Formula; Symmetry; Case; Functional; Remark; Result; lab value
HfNbTe4; P-3m1; substitutional Bi impurity at the Nb site (Bi(Nb)), 1/4 substitution; r2SCAN+D3(BJ); -; substitution energy 1.60 eV; -
AsGa4N2P; Cm; -; MS-B86bl; -; density of states within about 0.2 eV of the Fermi level 0.096 states/eV per atom; -
Al4CoPt2; R-3m; neutral Pt vacancy defect (Vac(Pt)), cell size N_atoms = 28; PBEsol; -; density of states within about 0.4 eV of the Fermi level 0.281 states/eV per atom; -
Ga3In5P5Sb3; P1; substitutional Ru impurity at the Ga site (Ru(Ga)) (site 2 of 3), 1/6 substitution; OFR2; doubtful: the moment doesn't fit the electron count, so bands are partly filled on this k-mesh; "net spin moment of the cell 0.772 μB; largest spin moment on one atom 0.337 μB"; -
scheelite-type scandium orthovanadate; -; substitutional Zn impurity at the Sc site (Zn(Sc)), 1/10 substitution; r2SCAN; -; "lattice constant a 4.846 Å; lattice constant c 10.64 Å; mean distance from the doped site to its 8 nearest neighbours 2.255 Å; change in volume per atom -0.028 %"; -
AuSrZn3; I4mm; (100) surface plane, 8.5 Å thick film; HISS; doubtful: it includes the strain energy of another functional's geometry; surface energy 0.82 J/m2; -
Al3As6GaIn2; P3m1; neutral As vacancy defect (Vac(As)) (site 2 of 6), cell size N_atoms = 36; r2SCAN; -; "mean outward shift of the defect site's first shell of neighbours -0.313 Å; largest shift of a host atom 0.446 Å"; -
B-ditantalum pentoxide; C2/c; substitutional Sb impurity at the Ta site (Sb(Ta)), 1/8 substitution; MS1; -; "calculated widest gap near the Fermi level 3.324 eV; calculated gap between filled and empty levels 3.324 eV"; undoped Ta2O5 (phase not stated): band gap 3.9 eV
CaO4Ru; I4_1/amd; -; r2SCAN+rVV10; -; largest spin moment on one atom 0.889 μB; -
MnPdTe4; -; (010) slab, ~8 Å thick ({11-20} of the parent hexagonal lattice), outermost Mn replaced by Fe; PBEsol; -; "mean distance to the nearest neighbour 2.560 Å; height between the outermost atoms 5.986 Å; distance from a replaced site to the nearest atom of the rest of the film 2.434 Å"; -
BaPt2Au3; P6/mmm; neutral Ba vacancy, 36-atom cell; rMS-RPBEl; -; density of states within about 0.4 eV of the Fermi level 0.497 states/eV per atom; -
ilmenite nickel titanium trioxide; R-3; substitutional Si impurity at the Ti site (Si(Ti)), 1/8 substitution; HSE06; not the ground state; "calculated widest gap near the Fermi level 3.959 eV; calculated gap between filled and empty levels 3.959 eV; net spin moment of the cell 16 μB; largest spin moment on one atom 1.715 μB"; -
ZrSe5; Cmcm; -; PET-OMAD-S+D3(BJ) (machine-learned potential); -; volume 23.5 Å³/atom; -
La2Fe3; P-3m1; (10-10) surface, 10.5 Å film; LDA; doubtful: it includes the strain energy of another functional's geometry; surface energy 1.61 J/m2; -
CaCo2Ga4Mg2Sr; P4/mmm; -; HSE06; -; net moment 0.23 μB/atom; -
CdFe2O4; I41/amd; neutral Fe vacancy, 28-atom cell, from the pure elements; BLYP; doubtful: it includes the strain energy of another functional's geometry; defect formation energy 2.88 eV; -
La2MoO6; P21/c; -; TM; -; "calculated widest gap near the Fermi level 2.566 eV; calculated gap between filled and empty levels 2.566 eV"; La2MoO6 (I-42m): band gap 3.65 eV (powder, absorption edge from reflection spectrum)
AlAu2CaGa; P4/nmm; (100) surface plane, 6.5 Å thick film; HSE06; -; calculated band gap 0.00 eV; -
y-YPS; -; substitutional Se impurity at the Si site (Se(Si)) (site 2 of 2), 1/8 substitution; HSE06; -; "calculated widest gap near the Fermi level 6.512 eV; calculated gap between filled and empty levels 6.512 eV"; -
C49 TiSi2; Cmcm; Mo substituting for Ti, 10% Mo; optB86b-vdW; -; density of states within about 0.4 eV of the Fermi level 0.358 states/eV per atom; -
Ir2Pt; I4/mmm; (100) surface plane, 6.8 Å thick film; r2SCAN; -; calculated band gap 0.00 eV; -
Y4CSn2; I4/mmm; (100) surface, 9.5 Å film; PBEsol; -; surface energy 1.19 J/m2; -
MoPt4V; Pmmm; -; PBEsol; -; volume 14.5 Å³/atom; -
GeMn2Ti; Fm-3m; substitutional Ta impurity at the Ti site (Ta(Ti)), 1/8 substitution; GAM; doubtful; "density of states within about 0.4 eV of the Fermi level 0.720 states/eV per atom; spin polarisation near the Fermi level -19.50 %; net spin moment of the cell 38.56 μB; largest spin moment on one atom 3.056 μB"; -
NiPt; P2/m; neutral Pt-on-Ni antisite defect (Pt(Ni)) (next to 6 Ni and 6 Pt), 36-atom cell, Ni-rich growth conditions; r2SCAN; -; defect formation energy 0.22 eV; -
PtNb2S6; -; sheet; GFN1-xTB (tight binding); -; density of states within about 0.4 eV of the Fermi level 0.354 states/eV per atom; -
Ni7PdPt3; P1; neutral Pt vacancy defect (Vac(Pt)) (site 2 of 3), cell size N_atoms = 33; PBEsol; -; "density of states within about 0.4 eV of the Fermi level 1.472 states/eV per atom; spin polarisation near the Fermi level -52.94 %; net spin moment of the cell 18.15 μB; largest spin moment on one atom 0.787 μB"; -
MoRh3Zn2; P4/mmm; (110) surface, 4.0 Å film; r2SCAN; -; "mean distance to the nearest neighbour 2.550 Å; distance between the film's outermost nuclei 2.336 Å; shortest distance between two atoms 2.508 Å"; -
Cl5F3H4Na4; Cm; -; r2SCAN; -; volume 17.1 Å³/atom; -
IrPS3Se; C2/m; freestanding sheet, 2-layer; HSE06+D3; -; "mean distance to the nearest neighbour 2.132 Å; height between the outermost atoms 9.428 Å; mean spacing of the layers 6.090 Å"; -
Ga3In5S2Se6; P3m1; substitutional Br impurity at the Se site (Br(Se)) (site 2 of 6), Br doping level: 16.7%; r2SCAN+D3(BJ); -; "mean distance from the doped site to its 3 nearest neighbours 2.786 Å; change in volume per atom -0.140 %"; -
Al9Mg5; R-3m; neutral Mg-on-Al antisite defect (Mg(Al)) (site 2 of 3), 56-atom cell, Mg-rich growth conditions; BLYP; doubtful: it includes the strain energy of another functional's geometry; defect formation energy 0.11 eV; -